DFT results

PBEsol run on Cs2RbAgF6 [Fm-3m, #225] finished: atomic volume = 20 Å³/atom
r2SCAN run on RuAgCu2 [P2/m, #10], under biaxial strain of +3.6% in the (001) plane finished: atomic volume = 14 Å³/atom
r2SCAN run on In2Ga2AsSb3 [R-3m] finished: atomic volume = 25 Å³/atom
HSE06 run on scheelite-type YVO4 [I41/a], -3% uniaxial strain along [001] finished: atomic volume = 12 Å³/atom; vs lab value: unstrained YVO4 (I41/amd): volume 13.28 Å³/atom (diffraction)
r²SCAN+D3(BJ)+SOC run on Sr2IrPt3In4 [P-4m2, #115], at a pressure of 1.5 GPa finished: atomic volume = 22 Å³/atom
LDA run on CoNiAgCu [Pmm2] finished: atomic volume = 12 Å³/atom
rev-vdW-DF2 run on Zr2HfS4Se2 [Cm, #8] finished: atomic volume = 23 Å³/atom
PBEsol run on CaSc2O4 (calcium scandate) [Pnma, #62], at a pressure of 5 GPa finished: atomic volume = 11 Å³/atom; vs lab value: CaSc2O4 (Pnma) at ambient pressure: volume 11.80 Å³/atom (diffraction)
r2SCAN run on Mg2In3MnS8 [R-3m, #166], at a pressure of 0.5 GPa finished: atomic volume = 22 Å³/atom
PBEsol run on RbHSe (rubidium hydrogen selenide) [P2_1/m, #11] finished: atomic volume = 28 Å³/atom
PBEsol run on B1 cadmium(II) oxide, under biaxial strain of +2% in the (001) plane finished: atomic volume = 13 Å³/atom; vs lab value: unstrained CdO (Fm-3m): volume 12.94 Å³/atom (diffraction)
WC run on CdSiAs2 [Ama2] finished: atomic volume = 24 Å³/atom
TM run on In2B2Al3As7 [R3m, #160] finished: atomic volume = 21 Å³/atom
LDA run on GeS [P21/m] (remark: doubtful: it relaxed to a cell whose proportions differ from the given one's by over 8%) finished: atomic volume = 19 Å³/atom; vs lab value: GeS (Pnma): volume 20.48 Å³/atom (diffraction)
r2SCAN run on Al4CN2S [I-42m] finished: atomic volume = 13 Å³/atom
r2SCAN run on Nb5Cd2 [I4/mmm, #139] finished: atomic volume = 19 Å³/atom